First-principles data

Task: estimate the HSEsol result for orthorhombic YNiB₂ (space group Amm2) (+1.5% uniaxial strain along [100]).
Answer: calculated VBM–CBM gap 0.00 eV

Q: What does evGW@r2SCAN give for SnSi5 (space group I-4m2) (-1.5% uniaxial strain along [001])?
A: The calculated VBM–CBM gap is 0.84 eV.

Q: What does r2SCAN+rVV10 give for rhombohedral Cd₂SeTe (space group R3m) (+2% uniaxial strain along [0001], other dimensions held)?
A: The calculated VBM–CBM gap is 0.51 eV.

Experimentally, unstrained Ni3In (P63/mmc) has a band gap of 0 eV (a metal, no gap).
Task: estimate the WC result for D019 Ni₃In (+4.5% biaxial strain in the (11-20) plane, other dimensions held).
Answer: calculated VBM–CBM gap 0.00 eV

As measured, MgSiO3 (enstatite, Pbca) has a band gap of 8.8 eV (300 K, normal-incidence specular reflectance).
Q: What does hybrid DFT (HSE06) give for MgSiO3 (space group C2/m)?
A: The calculated VBM–CBM gap is 6.57 eV.

Q: What does hybrid DFT (HSE06) give for CsHgBiF6 (space group P3)?
A: The calculated VBM–CBM gap is 4.18 eV.

Q: What does HISS+SOC give for cubic MgPd₂Cu (space group Fm-3m)?
A: The calculated VBM–CBM gap is 0.00 eV.

In the lab, ZrSe2 (phase not stated) at ambient pressure shows a band gap of 1.2 eV (single crystal, 298 K, indirect, E perpendicular to c, optical transmission).
Q: What does r2SCAN0 give for rhombohedral ZrSe₂ (zirconium(IV) selenide) (space group R-3m) (at 4 GPa)?
A: The calculated VBM–CBM gap is 1.23 eV.

Q: What does hybrid DFT (HSE06) give for hexagonal YRuAl (space group P-6m2)?
A: The calculated VBM–CBM gap is 0.00 eV.

Task: estimate the hybrid DFT (HSE06) result for monoclinic Ca₂Cu₄SeO₃ (space group Cm).
Answer: calculated VBM–CBM gap 0.00 eV

Task: estimate the hybrid DFT (HSE06) result for cubic CsLiTeO₄ (space group F-43m).
Answer: calculated VBM–CBM gap 4.85 eV

Q: What does HISS give for tetragonal MoPd₆Al (space group P4/mmm)?
A: The calculated VBM–CBM gap is 0.00 eV.